Simulation summary

With r²SCAN+rVV10, we obtain for C21H48N3NaZn (P1) a volume of 8 Å³ per atom.
With r2SCAN, we obtain for La3RuAg (Pnma) a volume of 30 Å³ per atom.
With r²SCAN+U, we obtain for Rb2Cu(CO3)2 (C2/m) a volume of 15 Å³ per atom.
Calculations on HfSb2Sr (R3m) with r²SCAN+rVV10 yield a volume of 30 Å³ per atom.
Calculations on CsSe8Ti5 (C2/m) with r2SCAN yield a volume of 23 Å³ per atom.
Calculations on Br6InK2Tl3 (C2/m) with r²SCAN+rVV10 yield a volume of 36 Å³ per atom.
With r2SCAN, we obtain for InO8PuSc2 (Cmmm) a volume of 13 Å³ per atom.
With r2SCAN, we obtain for AuBi2Pd2 (C2/m) a volume of 22 Å³ per atom.
With r²SCAN+rVV10, we obtain for BeI4NaTl (P2_1/m) a volume of 35 Å³ per atom.
With r2SCAN, we obtain for CuScSi2 (Cmcm) a volume of 15 Å³ per atom.
With r2SCAN, we obtain for Cr3Mn3Ni16Si7 (R3m) a volume of 12 Å³ per atom.
With r²SCAN+rVV10, we obtain for Ba2S6U (P4_2/nmc) a volume of 26 Å³ per atom. In the lab, Ba2S6U (P42/nmc) shows a volume of 25.62 Å³/atom (100 K, diffraction).